strontium tellurate (P2/c)
functional: PBEsol
lowest ω_opt(Γ) (< 0 if imaginary): 47.82 cm^-1
orientationally averaged electronic relative permittivity ε_r,∞: 3.787
isotropically averaged refractive index n(λ → ∞): 1.946

platinic oxide (P-3m1), lattice fixed to that of NiO2
functional: r2SCAN+D3(BJ)
calculated VBM–CBM gap: 1.96 eV
observed: PtO2 (P-3m1): band gap = 1.8 eV (nanostructure, quoted from Jin et al.)